Computed values

1. Th3Bi2N2 [I4/mmm]: r2SCAN K0 74 GPa
2. LaBi3Ni4O12 [P1]: r2SCAN+DMFT at 600 K, paramagnetic largest unscreened (instantaneous) local moment along one axis within DMFT 1.88 μB, max. long-lived local moment mz (DMFT, PM phase) 1.80 μB
3. B3 AlAs: derived from diffusion Monte Carlo on cohesion (with LDA's fixed nodes) and from the RPA on formation and cohesion (on r2SCAN's orbitals) RPA underbinding in the cohesive energy 0.14 eV per atom
4. Ag3ZrTe4 [P-43m]: r2SCAN+rVV10 gravimetric O2 uptake in the first step 0.7 %
5. Mn3O4 [I41/amd]: HSE06 calculated bandgap 2.93 eV
6. Hf5CuSn3 [P63/mcm]: r2SCAN K0 125 GPa
7. Fe13Pt3 [Amm2]: r2SCAN net spin moment 2.40 μB per atom
8. LiSc2O3 [Cmmm]: r2SCAN K0 175 GPa
9. TbFeAl4 [Pmma]: r2SCAN volume per atom 17.1 Å³/atom
10. fcc Th, non-spin-polarized: r2SCAN density ρ 12.04 g cm⁻³, atomization energy per atom 5.94 eV per atom, N(EF) 1.155 per eV per atom; vs experiment: Th (Fm-3m): cohesive energy 602 kJ/mol (sublimation enthalpy to atoms); Th (cubic, Fm-3m): density 11.7 g/cm³ (298 K)
11. CrTa2S6 [P-31m], (10-12) surface: r2SCAN γ_surf 0.37 J m⁻²
12. L12 Mn3Sb: r2SCAN formation energy from the elements -0.08 eV per atom
13. Ti3TlBi5 [P6/mmm]: r2SCAN+rVV10 formation energy from the elements -0.17 eV per atom
14. TaTc [Pm-3m], (210) surface: r2SCAN work function 4.06 eV
15. MnGa4 [Im-3m], (100) surface: r2SCAN γ_surf 1.52 J m⁻²
16. tetragonal Mn2RhSn [I-4m2]: r2SCAN max. atomic moment 3.88 μB, spontaneous magnetization 0.00 T, absolute DOS spin polarization at EF 0.00 %, energy by which FM order is favored over the best competing order -136 meV per magnetic atom; vs experiment: ordered moment 3.47 μB (inverse tetragonal Heusler, for Mn, 1.8 K, powder neutron diffraction), saturation moment per atom 0.4925 μB (inverse tetragonal Heusler, 1.8 K, SQUID magnetometry)
17. Co2B [I4/mcm]: r2SCAN volume per atom 8.6 Å³/atom; vs experiment: volume 8.85 Å³/atom (diffraction)
18. BaAl2Ge2 [P-3m1]: r2SCAN net spin moment 0.00 μB per atom
19. La2IrGe3 [P6/mmm], (10-11) surface: r2SCAN γ_surf 1.16 J m⁻²
20. Zr4AlC3 [P63/mmc], (0001) surface: r2SCAN γ_surf 1.93 J m⁻²
21. NaHgPO4 [Cmcm]: the RPA on the volume (on PBEsol's orbitals) volume in the random-phase approximation 12.73 Å³/atom
22. LiCaP3O9 [P-1]: r2SCAN+rVV10 net spin moment 0.00 μB per atom
23. Cs3AsS4 [I-43m]: AFQMC on cohesion (against r2SCAN) AFQMC correction to the cohesive energy 0.10 eV per atom
24. Zr2Cu7 [C2/m]: the RPA on the volume (on r2SCAN's orbitals) volume in the random-phase approximation 13.92 Å³/atom
25. Pb9TiO11 [P4]: r2SCAN+rVV10 formation energy from the elements -1.52 eV per atom
26. Fe3Ni4Al [I4/mmm], (114) surface: r2SCAN work function 4.87 eV
27. ZnTi3N2 [P63/mmc]: r2SCAN volume per atom 11.9 Å³/atom
28. SrCaO2 [P4/mmm]: HSE06 calculated Eg^dir 4.94 eV, calculated band gap with SOC 4.90 eV
29. Ba3Fe2O6 [P21/c]: r2SCAN+U spin-spiral energy gain over the lowest collinear state 0.0 meV per magnetic atom, spin-spiral rotation angle per unit length 0 ° per nm, canting angle from collinear alignment of the spin spiral's closest spins that rotate relative to each other 0.00 degrees
30. Cu2MgSiSe2S2 [C2]: DD-r2SCANH with spin-orbit coupling calculated bandgap 2.78 eV
31. Li2SrSnSe4 [I-42m]: r2SCAN+rVV10 density ρ 4.41 g cm⁻³, atomization energy per atom 3.76 eV per atom
32. Y2PtSi2 [C2/m]: r2SCAN, harmonic r2SCAN frequency of the lowest optical mode at Γ (negative values denote imaginary frequencies) 60 cm-1, r2SCAN wavenumber of the highest optical mode at Γ excluding the non-analytical term 354 cm-1, lowest wavenumber of the cell-doubling phonons calculated with r2SCAN (negative if imaginary) 38 cm-1, largest imaginary phonon frequency (r2SCAN, given as negative, 0 if none) 0 cm-1, upper limit of the r2SCAN phonon spectrum 371 cm-1, ⟨ωph⟩ (r2SCAN) 182 cm-1